Computed values

| compound | space group | system | method | remark | result | observed |
|---|---|---|---|---|---|---|
| orthorhombic SnGeSe₂ | Pmc2₁ | 2D form, 4L | GLLB-SC | - | calculated minimum direct energy gap 0.790 eV | - |
| SrIn2P2 | P63/mmc | - | GGA-PBEsol | - | volume per atom 25.7 Å³/atom | volume 25.86 Å³/atom (90 K, diffraction) |
| monoclinic ZrTi₂GeO₈ | Pm | - | r2SCAN meta-GGA | - | formation energy per atom -2.97 eV/atom | - |
| orthorhombic Ti₃TaSi₈ | Amm2 | - | GGA-PBE | - | unit cell dimension a 7.190 Å; unit-cell parameter b 3.546 Å; length of lattice vector c 13.65 Å | - |
| Si2N2O | Cmc21 | - | GLLB-SC | - | calculated minimum direct energy gap 7.876 eV | - |
| wurtzite GaAs | - | (11-20) surface, 6.0 Å thin film | PET-OMat-S (machine-learned potential) | - | E_surf 0.52 J m-2 | GaAs (F-43m): surface energy 0.87 J/m² ((110) face, fracture energy, fracture experiments) |
| rhombohedral CsRbH₂ | R-3m | (11-20) surface, 8.8 Å thin film | GGA-PBE | - | electron affinity (EA) 0.92 eV | - |
| trigonal HfSeTe | P3m1 | 2D form, 3L | PBE+D3(BJ) | doubtful | vacuum work function 4.85 eV | - |
| Hf4Sn2SiGeO16 | P-4m2 | - | PW91 | doubtful: it includes the strain energy of another functional's geometry | mixing enthalpy with respect to I-4m2 Hf₂SnSiO₈ and I-4m2 Hf₂SnGeO₈ 1.050 meV per atom | - |
| ZrTiSe₄ | - | 2D form | revPBE | - | vacuum work function 5.19 eV | - |
| Ge2SnN4 | R3m | - | GGA-PBE | - | C44 108.0 GPa; maximum zone-centre vibrational frequency of the computational cell 812.8 cm⁻¹ | - |
| auricupride (AuCu₃) | - | (111) surface, 8.6 Å thin film | PW91 | doubtful: it includes the strain energy of another functional's geometry | E_surf 1.02 J m-2 | - |